Simulation summary

At the SevenNet-l3i5 (machine-learned potential) level, Al₂O₆TiY (space group P4/mmm, no. 123) shows a volume of 9.8 Å³ per atom. According to r2SCAN, C₅Mo₂TaW₂ (space group P3m1, no. 156) (pressurized to 6 GPa) has a volume of 10.4 Å³ per atom. According to PBEsol, SnZn2O3 (space group I-4m2) has a volume of 13.9 Å³ per atom. According to GFN1-xTB (tight binding), AlAsInP (space group P3m1, no. 156) ((0001) plane strained biaxially by -1.6%) has a volume of 23.1 Å³ per atom. At the PET-OMat-S (machine-learned potential) level, N₂VW (space group Pmn2₁, no. 31) ((001) plane strained biaxially by +1.5%) shows a volume of 11.6 Å³ per atom. According to PBE, Au₂Sc (space group I4/mmm, no. 139) has a volume of 18.7 Å³ per atom. According to PET-MAD-S 1.6 (machine-learned potential), AgOSY (space group I4̄m2, no. 119) (pressurized to 4 GPa) has a volume of 17.2 Å³ per atom. According to r2SCAN, CaPb₃ (space group Pm3̄m, no. 221) has a volume of 29.8 Å³ per atom. In experiments on CaPb3 (Pm-3m), the volume is 29.25 Å³/atom (diffraction).